Simulation summary

formula; symmetry; system; functional; remark; result; measured
CoPt3; I4/mmm, no. 139; -; EAM (force field); -; "shear modulus (Hill average) 79.28 GPa; Young's modulus (Hill average) 217.7 GPa; elastic constant C11 357.3 GPa; elastic constant C12 250.1 GPa; elastic constant C13 250.3 GPa; elastic constant C33 355.7 GPa"; -
L12 MnNi3; Pm-3m; +1.6% biaxial strain in the (001) plane; TM; -; volume 11.1 Å³/atom; unstrained MnNi3 (Pm-3m): volume 11.60 Å³/atom (diffraction)
BaFe2C2; I4/mmm, no. 139; +3% biaxial strain in the (001) plane; r2SCAN meta-GGA; without LO-TO splitting; highest zone-center phonon frequency 572 cm-1; -
calcium fluorotitanate (CaTiF6); Fm-3m, no. 225; -; r2SCAN meta-GGA; -; formation energy -3.92 eV/atom; -